Computed values

Hf2ZrGeO8 in Cm, no. 8 | SevenNet-0 (machine-learned potential) | volume 14.1 Å³/atom
YAg in Cmcm | PET-MAD-S 1.6 (machine-learned potential) | volume 24.7 Å³/atom; vs observed: YAg (Pm-3m): volume = 23.70 Å³/atom (diffraction)